Compound; Space group; Case; Method; Result; measured
tantalum arsenide (TaAs); I41md, #109; -; PET-OMAD-S (machine-learned potential); "shear modulus (Hill average) 91.54 GPa; Young's modulus (Hill average) 234.6 GPa; elastic constant C11 288.5 GPa; elastic constant C12 156.4 GPa; elastic constant C13 126.9 GPa; elastic constant C33 231.9 GPa"; -
B4 magnesium sulfide; -; -; PBEsol; "shear modulus (Hill average) 17.75 GPa; Young's modulus (Hill average) 48.34 GPa; elastic constant C11 85.12 GPa; elastic constant C12 50.54 GPa; elastic constant C13 44.26 GPa"; -
B2NP; P-4m2, #115; -; PET-OMAD-S (machine-learned potential); "shear modulus (Hill average) 187.8 GPa; Young's modulus (Hill average) 440.0 GPa; elastic constant C11 438.7 GPa; elastic constant C12 61.13 GPa; elastic constant C13 134.2 GPa; elastic constant C33 491.1 GPa"; -
potassium iodide (KI); Fm-3m, #225; at 3 GPa; PBEsol; "shear modulus (Hill average) 8.14 GPa; Young's modulus (Hill average) 22.09 GPa; elastic constant C11 64.66 GPa; elastic constant C12 6.33 GPa; elastic constant C44 2.11 GPa"; "KI (Fm-3m) at ambient pressure: shear modulus = 6.21 GPa, Young's modulus = 15 GPa (polycrystal, 298 K), C44 = 3.64 GPa (ultrasonic pulse technique); KI (NaCl type, Fm-3m) at ambient pressure: C11 = 27 GPa (single crystal), C12 = 4.36 GPa (single crystal, 298 K)"
rock-salt silver chloride; Fm-3m, #225; -; PBEsol; "shear modulus (Hill average) 7.78 GPa; Young's modulus (Hill average) 22.33 GPa; elastic constant C11 78.17 GPa; elastic constant C12 46.75 GPa; elastic constant C44 4.66 GPa; Poisson's ratio (Hill average) 0.435"; shear modulus = 8.1 GPa (rock salt, 300 K, Hill average of single-crystal constants, ultrasonic pulse), Young's modulus = 20 GPa, C11 = 59.6 GPa (single crystal), C12 = 36.46 GPa (single crystal, 300 K), C44 = 6.2 GPa (295 K), Poisson's ratio = 0.414 (isotropic average of measured elastic constants)
B2AlN3; P3m1, #156; -; PBEsol; "shear modulus (Hill average) 190.2 GPa; Young's modulus (Hill average) 467.7 GPa; elastic constant C11 563.5 GPa; elastic constant C12 153.5 GPa; elastic constant C13 97.75 GPa"; -
MgZn2Se3; I-4m2, #119; -; PET-OMat-S (machine-learned potential); "shear modulus (Hill average) 22.89 GPa; Young's modulus (Hill average) 59.83 GPa; elastic constant C11 88.97 GPa; elastic constant C12 23.70 GPa; elastic constant C13 41.88 GPa; elastic constant C33 72.22 GPa"; -
Al4SbP3; P-43m, #215; -; PBEsol; "shear modulus (Hill average) 40.06 GPa; Young's modulus (Hill average) 102.2 GPa; highest zone-centre vibration of the computed cell 403.6 cm⁻¹; energy of mixing from AlSb and AlP in the F-43m structure 59.38 meV/atom; Poisson's ratio (Hill average) 0.276; Vickers hardness (empirical estimate) 6.049 GPa"; -
SnSi5; I-4m2, #119; -; GFN1-xTB (tight binding); "shear modulus (Hill average) 36.08 GPa; Young's modulus (Hill average) 94.26 GPa; elastic constant C11 135.9 GPa; elastic constant C12 42.18 GPa; elastic constant C13 63.50 GPa; elastic constant C33 119.1 GPa"; -
α-Zr2N2S; -; -; PBEsol; "shear modulus (Hill average) 84.49 GPa; Young's modulus (Hill average) 217.4 GPa; elastic constant C11 287.9 GPa; elastic constant C12 146.6 GPa; elastic constant C13 102.3 GPa"; -
body-centered cubic rubidium; -; at 4 GPa; PET-OMAD-S (machine-learned potential); "shear modulus (Hill average) 4.17 GPa; Young's modulus (Hill average) 11.36 GPa; elastic constant C11 16.68 GPa; elastic constant C12 12.10 GPa; elastic constant C44 6.23 GPa; Poisson's ratio (Hill average) 0.361"; "Rb (Im-3m) at ambient pressure: C11 = 2.96 GPa (single crystal, 298 K), C12 = 2.44 GPa (single crystal, 298 K); Rb (bcc, Im-3m) at ambient pressure: shear modulus = 0.91 GPa (298 K), Young's modulus = 2.35 GPa, Poisson's ratio = 0.29; Rb (cubic, Im-3m) at ambient pressure: C44 = 1.71 GPa (single crystal, 170 K)"
B3PN2; Imm2, #44; -; GFN1-xTB (tight binding); "shear modulus (Hill average) 230.3 GPa; Young's modulus (Hill average) 538.7 GPa; highest zone-centre vibration of the computed cell 982.1 cm⁻¹; energy of mixing from BP and BN in the F-43m structure 392.5 meV/atom; Poisson's ratio (Hill average) 0.170; Vickers hardness (empirical estimate) 34.77 GPa"; -
BaHg; R-3m, #166; -; PET-OMAD-S (machine-learned potential); "shear modulus (Hill average) 14.08 GPa; Young's modulus (Hill average) 35.94 GPa; elastic constant C11 46.66 GPa; elastic constant C12 17.51 GPa; elastic constant C13 16.00 GPa; elastic constant C33 48.24 GPa"; -
PbCdSe2; R-3m, #166; -; PET-OMAD-S (machine-learned potential); "shear modulus (Hill average) 23.98 GPa; Young's modulus (Hill average) 63.11 GPa; elastic constant C11 85.04 GPa; elastic constant C12 40.99 GPa; elastic constant C13 43.37 GPa; elastic constant C33 88.64 GPa"; -
InAuPdSb; P3m1, #156; -; PET-OMat-S (machine-learned potential); "shear modulus (Hill average) 17.37 GPa; Young's modulus (Hill average) 48.57 GPa; elastic constant C11 87.86 GPa; elastic constant C12 70.63 GPa; elastic constant C13 68.22 GPa; elastic constant C33 138.1 GPa"; -
TiNbN; P3m1; -; PET-OMat-S (machine-learned potential); "shear modulus (Hill average) 83.26 GPa; Young's modulus (Hill average) 219.9 GPa; elastic constant C11 371.1 GPa; elastic constant C12 120.2 GPa; elastic constant C13 123.5 GPa; elastic constant C33 361.1 GPa"; -
diamond cubic silicon; -; -; PBEsol; "shear modulus (Hill average) 61.60 GPa; Young's modulus (Hill average) 151.6 GPa; elastic constant C11 156.7 GPa; elastic constant C12 62.41 GPa; elastic constant C44 73.68 GPa; highest zone-centre vibration of the computed cell 509.3 cm⁻¹"; shear modulus = 67 GPa (diamond, 298 K, in the (111) plane), Young's modulus = 179 GPa (diamond cubic, 298 K), C11 = 166 GPa (single crystal, 300 K), C12 = 63.9 GPa (diamond, single crystal, pure), C44 = 79.6 GPa (diamond, single crystal, pure)
GaBP2; P3m1, #156; -2% biaxial strain in the (0001) plane; PBEsol; "shear modulus (Hill average) 80.51 GPa; Young's modulus (Hill average) 198.9 GPa; elastic constant C11 229.0 GPa; elastic constant C12 69.93 GPa; elastic constant C13 53.12 GPa; elastic constant C33 324.8 GPa"; -
Al4PN3; P-43m; -; PBEsol; "shear modulus (Hill average) 82.41 GPa; Young's modulus (Hill average) 210.1 GPa; highest zone-centre vibration of the computed cell 565.8 cm⁻¹; energy of mixing from AlP and AlN in the F-43m structure 267.7 meV/atom; Poisson's ratio (Hill average) 0.274; Vickers hardness (empirical estimate) 12.44 GPa"; -
L21 ScCu2Ga; -; -; PET-OMAD-S (machine-learned potential); "shear modulus (Hill average) 35.25 GPa; Young's modulus (Hill average) 95.43 GPa; elastic constant C11 131.6 GPa; elastic constant C12 97.06 GPa; elastic constant C44 56.62 GPa; Poisson's ratio (Hill average) 0.353"; -
MgZnTe2; R3m, #160; -; PET-OMAD-S (machine-learned potential); "shear modulus (Hill average) 15.53 GPa; Young's modulus (Hill average) 41.31 GPa; elastic constant C11 64.34 GPa; elastic constant C12 29.09 GPa; elastic constant C13 26.39 GPa; elastic constant C33 72.18 GPa"; -
CaZn2As2; P-3m1; -; PBEsol; "shear modulus (Hill average) 36.14 GPa; Young's modulus (Hill average) 91.30 GPa; elastic constant C11 133.4 GPa; elastic constant C12 38.94 GPa; elastic constant C13 31.39 GPa"; -
In2GaPAs2; I-4m2; -; SevenNet-0 (machine-learned potential); "shear modulus (Hill average) 23.37 GPa; Young's modulus (Hill average) 61.03 GPa; elastic constant C11 87.46 GPa; elastic constant C12 30.73 GPa; elastic constant C13 39.42 GPa; elastic constant C33 77.87 GPa"; -
purple plague (AuAl2); -; -; PET-OMAD-S (machine-learned potential); "shear modulus (Hill average) 36.29 GPa; Young's modulus (Hill average) 97.30 GPa; elastic constant C11 133.2 GPa; elastic constant C12 85.87 GPa; elastic constant C44 48.33 GPa; Poisson's ratio (Hill average) 0.341"; -
potassium bromate (KBrO3); R3m, #160; -; PBEsol; "shear modulus (Hill average) 14.54 GPa; Young's modulus (Hill average) 35.46 GPa; elastic constant C11 48.42 GPa; elastic constant C12 14.18 GPa; elastic constant C13 13.31 GPa"; -
fcc iridium; -; -; PET-OMAD-S (machine-learned potential); "shear modulus (Hill average) 260.1 GPa; Young's modulus (Hill average) 637.1 GPa; elastic constant C11 675.4 GPa; elastic constant C12 240.9 GPa; elastic constant C44 293.4 GPa; Poisson's ratio (Hill average) 0.225"; shear modulus = 209.9 GPa, Young's modulus = 528 GPa (fcc), C11 = 599.47 GPa (single crystal, 298 K), C12 = 242 GPa (single crystal, 300 K), C44 = 270 GPa (0 K), Poisson's ratio = 0.26
RbO; P63/mmc; -; PBEsol; "shear modulus (Hill average) 12.00 GPa; Young's modulus (Hill average) 31.51 GPa; elastic constant C11 60.70 GPa; elastic constant C12 44.12 GPa; elastic constant C13 14.46 GPa"; -
Y2ScGaN4; R-3m; -; PET-OMAD-S (machine-learned potential); "shear modulus (Hill average) 71.72 GPa; Young's modulus (Hill average) 189.9 GPa; elastic constant C11 312.3 GPa; elastic constant C12 136.5 GPa; elastic constant C13 94.75 GPa; elastic constant C33 345.2 GPa"; -
TiNbN2; P-3m1, #164; -; PET-MAD-S 1.6 (machine-learned potential); "shear modulus (Hill average) 193.1 GPa; Young's modulus (Hill average) 458.3 GPa; elastic constant C11 524.4 GPa; elastic constant C12 139.8 GPa; elastic constant C13 63.27 GPa; elastic constant C33 610.4 GPa"; -
Ga3P2As; P3m1; -; PET-OMAD-S (machine-learned potential); "shear modulus (Hill average) 42.84 GPa; Young's modulus (Hill average) 107.6 GPa; elastic constant C11 138.3 GPa; elastic constant C12 45.13 GPa; elastic constant C13 35.91 GPa; elastic constant C33 149.3 GPa"; -
NaTl-type LiZn; Fd-3m, #227; -; PET-OMAD-S (machine-learned potential); "shear modulus (Hill average) 27.67 GPa; Young's modulus (Hill average) 69.45 GPa; elastic constant C11 63.04 GPa; elastic constant C12 39.35 GPa; elastic constant C44 48.25 GPa; Poisson's ratio (Hill average) 0.255"; -
Cu2AgSn; P-6m2, #187; -; PET-OMat-S (machine-learned potential); "shear modulus (Hill average) 13.59 GPa; Young's modulus (Hill average) 38.60 GPa; elastic constant C11 90.64 GPa; elastic constant C12 80.76 GPa; elastic constant C13 66.13 GPa; elastic constant C33 121.6 GPa"; -